DFT results

* PbRu3O8 (space group C2/m): GFN1-xTB (tight binding) (remark: without LO-TO splitting) ω_max(Γ) 633 cm⁻¹
* SiGe (space group R-3m), +3% uniaxial strain along [11-20], other dimensions held: PET-MAD-S 1.6 (machine-learned potential) (remark: without LO-TO splitting) ω_max(Γ) 476 cm⁻¹; vs experimental value: Si0.5Ge0.5 (diamond-type random alloy, Fd-3m): highest zone-centre phonon 490 cm⁻¹ (film, 300 K, Raman scattering)
* B2 nickel monoaluminide, uniaxial strain ε = +2% along [111]: PET-OMAD-S (machine-learned potential) (remark: without LO-TO splitting) ω_max(Γ) 301 cm⁻¹
* Ga2AlBAs4 (space group P3m1), -1.5% uniaxial strain along [1-100]: GFN1-xTB (tight binding) (remark: without LO-TO splitting) ω_max(Γ) 598 cm⁻¹
* Zr2Nb3C2N3 (space group I4mm): PET-MAD-S 1.6 (machine-learned potential) (remark: without LO-TO splitting) ω_max(Γ) 604 cm⁻¹
* PtS2 (platinum disulphide) (space group P6_3mc): PBE+D3(BJ) (remark: without LO-TO splitting) ω_max(Γ) 338 cm⁻¹; vs experimental value: PtS2 (P-3m1): highest zone-centre phonon 343 cm⁻¹ (film, Raman)
* PtTe2 (space group P-3m1), -1.5% biaxial strain in the (10-10) plane: MACE-MPA-0 (machine-learned potential) (remark: without LO-TO splitting) ω_max(Γ) 161 cm⁻¹
* La2Cl3I3 (space group Amm2), -0.75% uniaxial strain along [100]: PBE+D3(BJ) (remark: without LO-TO splitting) ω_max(Γ) 212 cm⁻¹
* WMoS4, ultrathin sheet, uniaxial ΔL/L_0 = +3% along the in-plane direction orthogonal to a shortest lattice vector: DFT-PBEsol (remark: without LO-TO splitting) ω_max(Γ) 454 cm⁻¹
* SnGeO4 (space group Cmmm), uniaxial strain ε = -0.75% along [010]: rigid-ion Morse (force field) (remark: without LO-TO splitting) ω_max(Γ) 927 cm⁻¹
* TiPtSi (space group Pnma), +2% biaxial strain in the (010) plane: PET-MAD-S 1.6 (machine-learned potential) (remark: without LO-TO splitting) ω_max(Γ) 410 cm⁻¹
* GaAl3N4 (space group Pm), -2% isotropic strain within the (010) plane: DFT (r2SCAN) (remark: without LO-TO splitting) ω_max(Γ) 770 cm⁻¹
* AlH2F (space group P4/mmm), same cell size and shape as GaH2F: PET-MAD-S 1.6 (machine-learned potential) (remark: without LO-TO splitting) ω_max(Γ) 1764 cm⁻¹
* Cu5In4Sn (space group Cm): PET-OMat-S (machine-learned potential) (remark: without LO-TO splitting) ω_max(Γ) 194 cm⁻¹
* wurtzite GaSb (space group P63mc), at 0.5 GPa: MACE-MPA-0 (machine-learned potential) (remark: without LO-TO splitting) ω_max(Γ) 206 cm⁻¹; vs experimental value: GaSb (zinc blende, F-43m) at ambient pressure: highest zone-centre phonon 225.6 cm⁻¹ (Raman scattering)
* B1 zirconium(III) nitride, -1.5% isotropic strain within the (001) plane: DFT-PBEsol (remark: without LO-TO splitting) ω_max(Γ) 544 cm⁻¹